First-principles data

crystal & symmetry & system & experiment & method & result \\
\hline
tetragonal KCuIn$_2$S$_4$ & I$\bar{4}$, #82 & - & - & r2SCAN meta-GGA & net spin moment 0.00 μB per atom \\
rhombohedral LiNbS$_2$ & R3m, #160 & - & LiNbS2 (P63/mmc): volume = 15.49 Å³/atom (diffraction) & r2SCAN meta-GGA & volume 15.9 Å3/atom \\
cubic Tm$_6$Zn$_{23}$ & Fm$\bar{3}$m, #225 & - & - & r2SCAN meta-GGA & direction-averaged CLTE at 300 K (full QHA with r2SCAN) 18.5 ×10⁻⁶ K⁻¹; r²SCAN fraction of the positive part of CTE(300 K) compensated by modes with γ$_i$ < 0 0.0 %; Eα² at 300 K (Young's modulus E, mean linear CTE α from r2SCAN) 35.7 J/(m³ K²) \\
rhombohedral La$_2$(CN$_2$)F$_4$ & R$\bar{3}$m, #166 & - & - & r2SCAN meta-GGA & net spin moment 0.00 μB per atom \\
cubic ThBi & Fm$\bar{3}$m, #225 & - & - & PBEsol with the coupling to phonons & electronic heat capacity coefficient γ$_{el}$ 5.70 mJ/(mol K²) \\
rhombohedral RbBe$_2$(BO$_3$)F$_2$ & R32, #155 & - & - & r²SCAN+rVV10 & net spin moment 0.00 μB per atom \\
orthorhombic GeOsS & Pmn2$_1$, #31 & - & - & r2SCAN meta-GGA & optical dielectric constant 16.65; lowest optic-mode frequency ω$_{opt}$,min 111 1/cm; highest optical phonon frequency for q → 0 including the nonanalytic term 451 1/cm; maximum principal refractive index n$_{max}$ 4.33; mean Born effective charge Z* of osmium -5.29 e \\
cubic AgSc$_3$S$_4$ & Pm$\bar{3}$m, #221 & - & - & DFT (PBEsol) & net spin moment 0.00 μB per atom \\
trigonal HgCd$_2$S$_3$ & P3m1, #156 & - & - & r²SCAN+rVV10 & volume 25.8 Å3/atom \\
orthorhombic AgAuS & Cmcm, #63 & - & - & r2SCAN meta-GGA & volume 20.9 Å3/atom \\
orthorhombic YGe$_2$ & Cmcm, #63 & - & - & DFT (PBEsol) & ω$_{log}$ 13.3 meV; λ$_L$ (clean limit) 46 nm; coherence length ξ of the defect-free superconductor 272 nm; superconducting gap variation over the Fermi surface 73 %; electron–phonon coupling constant times mean square phonon energy 140 meV² \\
rhombohedral Ca$_3$CoAlO$_6$ & R$\bar{3}$c, #167 & element: Ca & - & a learned potential, harmonic, on a structure that the potential relaxed and DFT didn't & wavenumber of the lowest-lying q = 0 optical phonon computed with an ML potential (negative for an unstable mode) 183 1/cm; highest Γ-point phonon frequency without LO-TO splitting (machine-learning potential) 701 1/cm; minimum phonon frequency over cell-doubling q-points with a machine-learned interatomic potential (negative values denote imaginary frequencies) 111 1/cm; wavenumber of the largest imaginary mode from a machine-learned force field (written as negative, 0 if absent) 0 1/cm; maximum phonon frequency (machine-learning potential) 728 1/cm; mean phonon frequency ⟨ω⟩ (MLIP) 378 1/cm \\
tetragonal InSn$_2$ICl$_4$ & I4/mcm, #140 & - & - & r²SCAN, averaged at 300 K & average hole effective mass 0.61 m₀ \\
orthorhombic ScRhH & Pmma, #51 & - & - & phonons alone in r²SCAN, at 300 K & r2SCAN electron mean free path at 300 K 11.0 nm \\
hexagonal Th$_2$ZrH$_6$ & P$\bar{6}$2m, #189 & - & - & r2SCAN meta-GGA & volume 11.2 Å3/atom \\
hexagonal NaSnN & P6$_3$mc, #186 & - & - & DD-r²SCANH with spin-orbit coupling & calculated band gap 2.15 eV \\
trigonal Cs$_6$O$_2$Te & P$\bar{3}$1m, #162 & - & - & r²SCAN+rVV10 & mass density 4.30 g/cm³; atomization energy per atom 2.63 eV per atom \\
hexagonal SrZnOS & P6$_3$mc, #186 & - & - & DD-r²SCANH with spin-orbit coupling & energy by which the lowest direct gap exceeds the band gap with the DD-r2SCANH functional 0.00 eV \\
trigonal Pd$_3$CuAl$_6$ & P$\bar{3}$m1, #164 & - & - & r²SCAN, for the best-conducting or the mean polarisation & energy of the first plasmon for the polarisation of highest conductivity or averaged over polarisations 16.62 eV \\
B1 LaAs & - & - & volume = 28.72 Å³/atom (diffraction) & r2SCAN meta-GGA & volume 29.8 Å3/atom \\
tetragonal BaS$_3$ & P$\bar{4}$2$_1$m, #113 & - & - & r²SCAN+rVV10 with independent particles and HSE06's gap, at long wavelengths & zero-frequency birefringence at the independent-particle level 0.137; static refractive index in the independent-particle approximation 2.39 \\
AgSn2Se2I & R3m & - & - & r²SCANh & E$_{form}$ -0.36 eV per atom \\
tetragonal ZnInGaS$_4$ & I$\bar{4}$, #82 & - & - & HSE06 hybrid DFT & E$_{form}$ -0.82 eV per atom \\
rhombohedral CuAu$_2$Sn$_3$Sb$_3$ & R3m, #160 & - & - & r2SCAN meta-GGA & solar absorptance of a flat surface 21 %; −ε′/ε″ (633 nm) 0.99; reflectivity R(λ = 633 nm) 80 %; visible light transmittance of a film 10 nm thick 14 %; reflectance contrast between polarisations at 633 nm 3 points; mean imaginary relative permittivity ε″ due to interband transitions in the 800–2500 nm range 73.6 \\
hexagonal RbMgI$_3$ & P6$_3$/mmc, #194 & - & - & r²SCAN+rVV10 & mass density 4.17 g/cm³; decomposition energy ΔE$_d$ (compound minus competing phases) 26 meV/atom; atomization energy per atom 2.81 eV per atom \\
Ca5MgTi6O18 & Pmc21 & - & - & r2SCAN meta-GGA & E$_{form}$ -3.39 eV per atom \\
wurtz-stannite Li$_2$CdGeO$_4$ & - & - & - & r2SCAN meta-GGA & static k value 7.2 \\
tetragonal MoReSi$_4$ & P4/mmm, #123 & - & - & r2SCAN meta-GGA & calculated band gap 0.00 eV \\
CsAlF4 & I41/a & - & CsAlF4 (P-62m): volume = 16.12 Å³/atom (diffraction) & r2SCAN meta-GGA & volume 19.8 Å3/atom \\
tetragonal ThOTe & P4/nmm, #129 & - & - & r²SCAN with independent particles and HSE06's gap & polarization-dependent absorption edge shift 1.07 eV \\
rhombohedral LaAlO$_3$ & R$\bar{3}$c, #167 & temperature: 300, grain: 20 & - & r2SCAN meta-GGA & r2SCAN-BTE phonon thermal conductivity at 300 K, maximised over all directions 11.48 W m-1 K-1; directionally averaged lattice thermal conductivity κ$_l$ at 300 K for a monoisotopic composition (Peierls–Boltzmann equation, r2SCAN) 10.15 W m-1 K-1; Γ$_{4ph}$/Γ$_{total}$ of heat-carrying phonons at 300 K (r2SCAN, BTE) 10 %; thermal-conductivity-weighted median phonon mean free path at 300 K from r2SCAN BTE calculations 4.2 nm \\
monoclinic Na$_3$Cu$_4$Se$_4$ & P2/m, #10 & - & - & r²SCAN+rVV10 & E$_{form}$ -0.68 eV per atom \\